Calculated properties

When triclinic OsHg$_{7}$Tl$_{16}$Te$_{16}$ [P1, no. 1] is calculated with r2SCAN+rVV10, the volume is 32.7 Å3/atom.

When monoclinic Zr$_{3}$Sr$_{2}$O$_{8}$ [C2/m, no. 12] is calculated with the study of doping limits (r2SCAN, against HSE06's band edges), the E$_{pin}$(p-type) − E$_{VBM}$ is 1.57 eV and the E$_{CBM}$ − E$_{pin}$ for n-type doping is -0.19 eV.

We ran RPA, on RPBE's structures on the (001) surface of TiPt7 [I4/mmm] (sites: 1) and found that its OH adsorption energy E$_{ads}$ calculated within the random-phase approximation (RPA) is 0.11 eV.

When tetragonal W$_{3}$Nb$_{2}$Ta$_{4}$ [I4/mmm, no. 139] (elements: metals) is calculated with DFT (r2SCAN), the lowest antisite pair formation energy is 0.07 eV.

We ran r2SCAN+rVV10 on triclinic Mo$_{2}$GaLiO$_{8}$(10-1) [P-1, no. 2] (remark: about 0.5 eV more on a face of like energy) and found that its electron affinity (semilocal DFT) is 4.70 eV and its ionisation potential from a semi-local functional is 8.43 eV.

When orthorhombic Ni$_{2}$Si(210) [Pnma, no. 62] (treated as non-magnetic) is calculated with DFT (r2SCAN), the surface energy σ is 1.88 J m-2.

We ran a search for hops corrected in HSE06 (with a learned potential, which alone relaxed some or all structures) on Al2WO6 [P-31m] and found that its HSE06 diffusion barrier for interstitial hydrogen along the most favourable path is 1.454 eV.

In the lab, ZrN (Fm-3m) shows a formation enthalpy of -365.3 kJ/mol (298.15 K). When B1 ZrN is calculated with r2SCAN+rVV10, the ΔH$_{f}$ is -2.02 eV per atom.

We ran a fit to the RPA's screening (on r2SCAN's bands) on β-Ga$_{2}$Se$_{3}$ [Cc, no. 9] and found that its screening parameter is 1.19 Å⁻¹.

When orthorhombic ZnCd$_{2}$Se$_{2}$S [Cmc2$_{1}$, no. 36] is calculated with DD-r2SCANH with spin-orbit coupling, the calculated band-gap energy is 2.44 eV.

We ran DFT (r2SCAN) on orthorhombic Cr$_{2}$C [Pnnm, no. 58] and found that its bulk modulus B is 127 GPa.

When monoclinic Zr$_{5}$N$_{2}$ [C2/c, no. 15] is calculated with r2SCAN+rVV10, the density ρ is 6.67 g/cm³, the decomposition energy (negative if stable) is 18 meV per atom, the crystal binding energy relative to isolated atoms is 6.85 eV per atom and the N(E$_{F}$) is 0.58 per eV per atom.

When orthorhombic Mg$_{2}$SrO$_{3}$ [Immm, no. 71] is calculated with PBE0, the calculated minimum direct band gap is 5.72 eV, the density ρ is 4.19 g/cm³ and the decomposition energy (negative if stable) is 71 meV per atom.

We ran r2SCAN, Reuss's bound at 300 K on Y2SbSe [R-3m] and found that its Reuss bulk modulus K$_{R}$ at 300 K (r2SCAN) is 68.1 GPa.

We ran DFT (r2SCAN) on trigonal K$_{2}$TeO$_{3}$ [P-3, no. 147] and found that its ΔH$_{f}$ is -1.65 eV per atom.

When monoclinic WScN$_{3}$ [C2/c, no. 15] is calculated with hybrid DFT (HSE06), the calculated minimum direct band gap is 2.99 eV and the calculated band gap with SOC is 2.89 eV.

When monoclinic GaCd$_{2}$AgS$_{4}$(120) [P2, no. 3] is calculated with DFT (r2SCAN), the surface energy σ is 0.45 J m-2.

We ran DFT (r2SCAN) on trigonal In$_{6}$PdSr$_{2}$(11-20) [P-3m1, no. 164] and found that its surface energy σ is 0.65 J m-2.

We ran r2SCAN+rVV10 on a neutral vacant Se site in monoclinic HgGeSe [P2$_{1}$/m, no. 11] and found that its vacancy-induced Δμ$_{tot}$ is 0.00 μB.

We ran DFT (r2SCAN) on tetragonal Ru$_{4}$TaHf$_{3}$(103) [P4/mmm, no. 123] and found that its surface energy σ is 2.51 J m-2.

When orthorhombic HfPtTe$_{4}$(012) [Pmn2$_{1}$, no. 31] is calculated with r2SCAN+D4, the surface energy σ is 0.37 J m-2.

Experiment gives CdAg2SiS4 (Pmn21) a band gap of 2.56 eV (powder, diffuse reflectance). We ran r2SCANh on orthorhombic CdAg$_{2}$SiS$_{4}$ [Pmn2$_{1}$, no. 31] and found that its calculated minimum direct band gap is 2.18 eV, its density ρ is 4.52 g/cm³ and its decomposition energy (negative if stable) is -14 meV per atom.

When the (011) surface of ZrWMo [Imma] is calculated with DFT (r2SCAN), the work function Φ is 3.06 eV.

In experiments on NaHSO4·H2O (Cc), the density is 2100 kg/m³ (298 K). We ran r2SCAN+rVV10 on monoclinic NaHSO$_{4}$·H$_{2}$O [Cc, no. 9] and found that its density ρ is 2.22 g/cm³, its decomposition energy (negative if stable) is -1 meV per atom and its crystal binding energy relative to isolated atoms is 4.03 eV per atom.

We ran r2SCAN+rVV10 on cubic TiBa$_{4}$P$_{4}$ [P-43n, no. 218] and found that its shear modulus G is 20 GPa and its Young's modulus is 52 GPa.

When monoclinic double perovskite MnNiLu$_{2}$O$_{6}$(011) (on: anion) is calculated with r2SCAN+U, the E$_{ads}$(H) on an anion is -1.51 eV.

When orthorhombic ordered Ba$_{1.5}$Ca$_{1.5}$MoN$_{4}$ [P2$_{1}$2$_{1}$2$_{1}$, no. 19] is calculated with DFT (r2SCAN), the ΔH$_{f}$ is -1.16 eV per atom.

When orthorhombic ZrHfN [Pmn2$_{1}$, no. 31] is calculated with DFT (r2SCAN), the volume is 15.7 Å3/atom.

When beta-Li$_{3}$AsO$_{4}$(010) (atoms: as cut) is calculated with HSE06, as a correction to r2SCAN+rVV10, the ionization energy (HSE06) is 7.25 eV and the HSE06 electron affinity is 0.70 eV.

We ran DFT (PBEsol) on Ta4Ni3 [P6/mmm] and found that its ΔH$_{f}$ is -0.23 eV per atom.

When rhombohedral SnFe$_{3}$Si(0001) [R-3m, no. 166] is calculated with DFT (r2SCAN), the work function Φ is 4.74 eV.

When CaFe6Al6 [Immm] is calculated with DFT (r2SCAN), the magnetic moment is 0.91 Bohr magnetons per atom.